Calculated properties

Formula & Space group & System & experiment & Functional & Remark & Result \\
\hline
CuO$_{3}$Se & P$\bar{1}$ & external pressure of 8 GPa & CuO3Se (P21/c) at ambient pressure: volume 13.36 Å³/atom (diffraction) & rVV10 & not the ground state & cell volume per atom 11.3 Å³ per atom \\
Cd4SnTe5 & Imm2 & - & - & DFT (PBEsol) & - & cell volume per atom 36.1 Å³ per atom \\
CrPd$_{2}$Pt$_{8}$W & Fmmm & - & - & MACE-MPA-0 (machine-learned potential) & - & transverse elastic wave velocity in the polycrystal 2.199 km/s; elastic-constant Debye temperature T$_{D}$ 296.0 K \\
Br$_{3}$ClH$_{2}$Sc$_{2}$ & P3m1 & - & - & DFT-LDA & - & formation energy from the elements -1.87 eV atom⁻¹ \\